Calculated properties

[PBEsol] lead silicide (PbSi) [#119]: near-Fermi-level density of states (DOS, window half-width ≈ 0.2 eV) = 0.462 states/eV per atom, avg. Fermi velocity vF = 12.06 10⁵ m/s
[revTPSS] barium titanium ruthenium oxide (Ba2TiRuO6) [#12], on the lattice of Ba2PbRuO6: near-Fermi-level density of states (DOS, window half-width ≈ 0.2 eV) = 0.203 states/eV per atom, spin polarization around the Fermi energy = -75.84 %, largest on-site spin moment = 1.420 μ_B
[PBE+D4] copper indium telluride (CuInTe2) [#12], +0.5% biaxial strain in the (100) plane: near-Fermi-level density of states (DOS, window half-width ≈ 0.2 eV) = 0.637 states/eV per atom, avg. Fermi velocity vF = 6.030 10⁵ m/s, elastic strain energy = 0.305 meV per atom, mean in-plane normal stress in the tension-positive convention = 0.404 GPa
[vdW-DF-cx] bcc Au (remark: doubtful): near-Fermi-level density of states (DOS, window half-width ≈ 0.2 eV) = 0.278 states/eV per atom
[PBEsol] rubidium lanthanum copper oxide (RbLaCuO3) [#44], at 6 GPa: near-Fermi-level density of states (DOS, window half-width ≈ 0.2 eV) = 0.148 states/eV per atom
[WC] Hf4Sn2CN [#164], on the lattice of Ti4Sn2CN: near-Fermi-level density of states (DOS, window half-width ≈ 0.2 eV) = 0.288 states/eV per atom
[r2SCAN] C15 YAl2: near-Fermi-level density of states (DOS, window half-width ≈ 0.2 eV) = 0.554 states/eV per atom, melting temperature Tm = 1842 K [experimental value: melting point 1758 K]
[PBE] intermetallic W3Ru2Al3 [#25]: near-Fermi-level density of states (DOS, window half-width ≈ 0.2 eV) = 0.466 states/eV per atom
[LDA] ZrTiNi2Si4 [Pm]: near-Fermi-level density of states (DOS, window half-width ≈ 0.2 eV) = 0.328 states/eV per atom
[PBEsol] Bi2AsTe3 [#164] (remark: doubtful: the k-mesh, or the interpolation on it, may be too coarse): near-Fermi-level density of states (DOS, window half-width ≈ 0.2 eV) = 0.722 states/eV per atom
[PBEsol] tantalum niobium silicide (Ta2NbSi6) [#21]: near-Fermi-level density of states (DOS, window half-width ≈ 0.2 eV) = 0.371 states/eV per atom
[rev-vdW-DF2] magnesium thallium carbide (MgTl2C2) [#164]: near-Fermi-level density of states (DOS, window half-width ≈ 0.2 eV) = 0.410 states/eV per atom
[r2SCAN] palladium nickel silicide (PdNiSi2) [#11]: near-Fermi-level density of states (DOS, window half-width ≈ 0.2 eV) = 0.301 states/eV per atom
[rev-vdW-DF2] Cu [#227]: near-Fermi-level density of states (DOS, window half-width ≈ 0.2 eV) = 0.331 states/eV per atom
[LDA] intermetallic Ru7Co [#229] (remark: doubtful): near-Fermi-level density of states (DOS, window half-width ≈ 0.2 eV) = 2.256 states/eV per atom
[PBE] beta-tin Si [#141]: near-Fermi-level density of states (DOS, window half-width ≈ 0.2 eV) = 0.365 states/eV per atom, avg. Fermi velocity vF = 12.55 10⁵ m/s, Voigt–Reuss–Hill shear modulus = 55.91 GPa, VRH-averaged elastic modulus E = 143.1 GPa, E − E(R-3) = 129.6 meV per atom [experimental value: Si (Fd-3m): shear modulus 68.1 GPa (isotropic-solid value), Young's modulus 161 GPa (polycrystal, approximate value)]
[PBEsol+SOC] intermetallic NiRu [#221], at 1.5 GPa: near-Fermi-level density of states (DOS, window half-width ≈ 0.2 eV) = 1.144 states/eV per atom, avg. Fermi velocity vF = 4.063 10⁵ m/s
[PBE] fluorite-type CoSi2: near-Fermi-level density of states (DOS, window half-width ≈ 0.2 eV) = 0.351 states/eV per atom, avg. Fermi velocity vF = 7.341 10⁵ m/s, Voigt–Reuss–Hill shear modulus = 66.35 GPa, VRH-averaged elastic modulus E = 177.1 GPa, elastic constant C11 = 237.9 GPa, elastic constant C12 = 149.4 GPa [experimental value: Young's modulus 160 GPa, C11 225 GPa (single crystal, 298 K, ultrasonic), C12 138 GPa (single crystal, 298 K, ultrasonic)]
[PBEsol] ordered PdNiGe0.5Si1.5 [#6]: near-Fermi-level density of states (DOS, window half-width ≈ 0.2 eV) = 0.298 states/eV per atom
[r2SCAN] face-centered cubic Nb: near-Fermi-level density of states (DOS, window half-width ≈ 0.2 eV) = 1.347 states/eV per atom, avg. Fermi velocity vF = 5.260 10⁵ m/s
[PBEsol] TaWCSi [#12]: near-Fermi-level density of states (DOS, window half-width ≈ 0.2 eV) = 0.402 states/eV per atom
[LDA] intermetallic ScMg [#221], on the lattice of CeMg: near-Fermi-level density of states (DOS, window half-width ≈ 0.2 eV) = 1.449 states/eV per atom, avg. Fermi velocity vF = 2.982 10⁵ m/s
[vdW-DF-cx] fcc Co: near-Fermi-level density of states (DOS, window half-width ≈ 0.2 eV) = 1.157 states/eV per atom, avg. Fermi velocity vF = 3.701 10⁵ m/s, spin polarization around the Fermi energy = -73.07 %, Voigt–Reuss–Hill shear modulus = 110.3 GPa, VRH-averaged elastic modulus E = 286.1 GPa, elastic constant C11 = 312.9 GPa [experimental value: Young's modulus 199.7 GPa (β (fcc), 298 K), C11 225 GPa (298 K); Co (P63/mmc): shear modulus 75 GPa]
[LDA] CoNiGeSi [#26], +3.6% shear strain between [001] and [100]: near-Fermi-level density of states (DOS, window half-width ≈ 0.2 eV) = 0.350 states/eV per atom, elastic strain energy = 7.413 meV per atom, τ = 5.493 GPa
[PBEsol] CrWN2 [P-3m1], -1% uniaxial strain along [0001] (remark: doubtful): near-Fermi-level density of states (DOS, window half-width ≈ 0.2 eV) = 0.643 states/eV per atom, avg. Fermi velocity vF = 4.575 10⁵ m/s, elastic strain energy = 2.120 meV per atom, σ_uniaxial (tensile > 0) = -7.404 GPa
[PBEsol+SOC] intermetallic MoCr3 [#65], +3% uniaxial strain along [010]: near-Fermi-level density of states (DOS, window half-width ≈ 0.2 eV) = 0.792 states/eV per atom, avg. Fermi velocity vF = 4.587 10⁵ m/s
[LAK] tantalum tungsten oxide (TaWO4) [#65]: near-Fermi-level density of states (DOS, window half-width ≈ 0.2 eV) = 0.426 states/eV per atom
[PBEsol] intermetallic TiCo2Al [#123]: near-Fermi-level density of states (DOS, window half-width ≈ 0.2 eV) = 0.602 states/eV per atom, avg. Fermi velocity vF = 2.845 10⁵ m/s, spin polarization around the Fermi energy = 29.19 %, largest on-site spin moment = 0.472 μ_B [experimental value: TiCo2Al (Fm-3m): ordered moment 0.35 μB (for Co)]
[PBEsol] Pb [#141]: near-Fermi-level density of states (DOS, window half-width ≈ 0.2 eV) = 0.581 states/eV per atom, avg. Fermi velocity vF = 12.29 10⁵ m/s
[LDA] D019 YAl3, -3.6% biaxial strain in the (0001) plane (remark: doubtful): near-Fermi-level density of states (DOS, window half-width ≈ 0.2 eV) = 0.448 states/eV per atom, elastic strain energy = 22.03 meV per atom
[PBEsol] intermetallic Ni3Fe [#166], -2% biaxial strain in the (0001) plane: near-Fermi-level density of states (DOS, window half-width ≈ 0.2 eV) = 1.219 states/eV per atom, avg. Fermi velocity vF = 2.757 10⁵ m/s, spin polarization around the Fermi energy = -57.93 %, largest on-site spin moment = 2.236 μ_B, elastic strain energy = 12.86 meV per atom, mean in-plane normal stress in the tension-positive convention = -9.627 GPa [experimental value: unstrained Fe0.25Ni0.75 (Pm-3m): ordered moment 3.1 μB (single crystal, for Fe, 300 K, atomically ordered, neutron scattering)]
[PBE] intermetallic TiMo [#65], +1.2% shear strain between [100] and [010]: near-Fermi-level density of states (DOS, window half-width ≈ 0.2 eV) = 1.225 states/eV per atom, avg. Fermi velocity vF = 4.350 10⁵ m/s, elastic strain energy = 0.328 meV per atom, τ = 0.585 GPa